Simulation summary

With LAK, we obtain for tetragonal CrN (I4/mmm, #139) (under uniaxial strain of -2.4% in the [110] direction) (remark: doubtful: it includes the strain energy of another functional's geometry) a strain energy of 25.87 meV per atom.
With MACE-MPA-0 (machine-learned potential), we obtain for YLiOS (P3m1) a bulk modulus B_0 of 77 GPa.
Calculations on triclinic Co₂Ir₂NiCu₃ (P1, #1) (+1.6% (001) biaxial strain) with PBE yield a cell parameter a of 4.577 angstrom, a lattice constant b of 5.292 angstrom, a c of 8.503 angstrom, a density ρ of 12.32 g/cm^3, an avg. NN distance r_NN of 2.513 angstrom and a d_min(Co–first shell) of 2.441 angstrom.
Calculations on ilmenite-type ZnSiO₃ (R-3, #148) with MACE-MPA-0 (machine-learned potential) yield a relative energy vs. the Imm2 polymorph of -74.54 meV per atom.
Calculations on a freestanding sheet of Pb₂SSe with HSE06 (remark: doubtful) yield an electron affinity of 2.82 eV.
Calculations on orthorhombic GaB₃N₂As₂ (Pmm2, #25) with rev-vdW-DF2 yield a cell volume per atom of 14.0 Å^3/atom.
Calculations on TiGe (F-43m) with RPBE (remark: doubtful: the cell is unstable against strain in DFT) yield a C11 of 47.06 GPa, a C12 of 59.98 GPa and a C44 of -9.37 GPa.
Calculations on orthorhombic InCuO (Aem2, #39) with r2SCAN yield a theoretical band gap of 0.00 eV.
Calculations on tetragonal Re₃MoO₁₂ (P4/mmm, #123) with PET-OMAD-S (machine-learned potential) yield a softest optical mode frequency at q = 0 (negative if unstable) of 37.62 cm-1.
With r2SCAN, we obtain for a freestanding sheet of GaSBr a theoretical lowest direct bandgap of 1.890 eV.
Calculations on HfSiO4 (F-43m) (-1.2% uniaxial strain along [111]) with r2SCAN+SOC yield a strain energy of 0.855 meV per atom and a longitudinal stress in uniaxial tension (+) or compression (−) of -0.973 GPa.
Calculations on rhombohedral Ga₅P₃As₂ (R3m, #160) (uniaxial [1-100] strain of -4.5%, laterally clamped) with PBE yield an electron effective mass m* of 0.17 m_0.
Calculations on WMoTe4 (P-6m2) (-3% biaxial strain in the (0001) plane) with rev-vdW-DF2 yield a cell volume per atom of 24.3 Å^3/atom.
Calculations on antifluorite Mg₂Pb with AM05 yield a cell volume per atom of 27.1 Å^3/atom. Experimentally, it has a volume of 26.62 Å³/atom (diffraction).
With r2SCAN+D4, we obtain for rhombohedral RbO₃Cl (R3m, #160) a cell volume per atom of 17.0 Å^3/atom. Measurements on RbO3Cl (R3m) find a volume of 17.51 Å³/atom (diffraction).
With PBE, we obtain for monoclinic InGaAlP₃ (Cm, #8) (under uniaxial strain of -3% in the [010] direction) a cell parameter a of 13.29 angstrom, a lattice constant b of 3.871 angstrom, a c of 5.735 angstrom, a density ρ of 3.799 g/cm^3, an avg. NN distance r_NN of 2.403 angstrom and a d_min(P–first shell) of 2.374 angstrom.
With EAM (force field), we obtain for tetragonal Fe₅Co₄Pd (P4/mmm, #123) (+1% (001) biaxial strain) (remark: doubtful: it relaxed to a cell whose proportions differ from the given one's by over 8%) a cell volume per atom of 11.7 Å^3/atom.
With r2SCAN, we obtain for monoclinic Fe₉CoPt₂ (P2/m, #10) a DOS within ~0.4 eV of E_F of 0.512 states/eV per atom, a spin polarization near E_F of -50.22 % and a largest local spin magnetic moment μ_spin of 3.032 Bohr magnetons.
With SevenNet-l3i5 (machine-learned potential), we obtain for tetragonal Sr₂ZrSnO₆ (P4/mmm, #123) a cell volume per atom of 14.4 Å^3/atom.
Calculations on tetragonal Li₂Pt₄BiAsO₈ (P4mm, #99) with PBE+U yield a theoretical lowest direct bandgap of 0.924 eV.
With PBEsol, we obtain for monoclinic Li₄SiGeO₆ (Cm, #8) (under uniaxial strain of +2.4% in the [001] direction) a cell parameter a of 5.391 angstrom, a lattice constant b of 9.451 angstrom, a c of 4.873 angstrom, a density ρ of 3.003 g/cm^3, an avg. NN distance r_NN of 1.758 angstrom and a d_min(Si–first shell) of 1.610 angstrom.
With PBE+D3(BJ), we obtain for trigonal WSSe (P-3m1, #164) (-2% (0001) biaxial strain) a cell parameter a of 3.150 angstrom, a c of 25.08 angstrom, a density ρ of 9.090 g/cm^3, an avg. NN distance r_NN of 2.440 angstrom, a d_min(Se–first shell) of 2.519 angstrom and a longest center-to-vertex distance in the Se coordination polyhedron of 2.519 angstrom.
Calculations on monoclinic Ba₃Al₂TiO₈ (Cm, #8) (+0.5% (001) biaxial strain) with MACE-MPA-0 (machine-learned potential) yield a cell volume per atom of 15.7 Å^3/atom.
Calculations on rhombohedral Zn₅S₂Se₂Te (R3m, #160) (+2.4% (10-10) biaxial strain) with PBE yield a theoretical band gap of 0.00 eV.
Calculations on In2GaAlSb4 (Pmm2) with r2SCAN+D3(BJ) yield a cell volume per atom of 31.6 Å^3/atom.
Calculations on In2NP (P3m1) with PBE yield an E_form of 0.10 eV per atom.
With PBE, we obtain for trigonal TiNbV₂N₄ (P3m1, #156) a cell volume per atom of 11.2 Å^3/atom.
Calculations on orthorhombic AuAg₂Bi₂ (Cmce, #64) (+1.2% (100) biaxial strain) with PET-OMAD-S (machine-learned potential) yield a strain energy of 2.051 meV per atom and a half-trace of the in-plane stress tensor (compression negative) of 1.141 GPa.
Calculations on Cs4InNbBr12 (R-3m) (+0.8% uniaxial strain along [11-20]) with HSE06@PBE yield a theoretical lowest direct bandgap of 2.055 eV.
With r2SCAN, we obtain for monoclinic NiCu₅ (C2/m, #12) (+1% (001) biaxial strain) a DOS within ~0.2 eV of E_F of 0.399 states/eV per atom, a strain energy of 2.065 meV per atom and a half-trace of the in-plane stress tensor (compression negative) of 3.153 GPa.
With PBE, we obtain for cubic Na₂TaNbS₆ (Fm-3m, #225) a theoretical band gap of 0.00 eV.
Calculations on tetragonal Nb₂Ru₃Co₃ (P-4m2, #115) (under uniaxial strain of +1% in the [100] direction) with PET-OMat-S (machine-learned potential) yield a strain energy of 0.610 meV per atom and a longitudinal stress in uniaxial tension (+) or compression (−) of 1.516 GPa.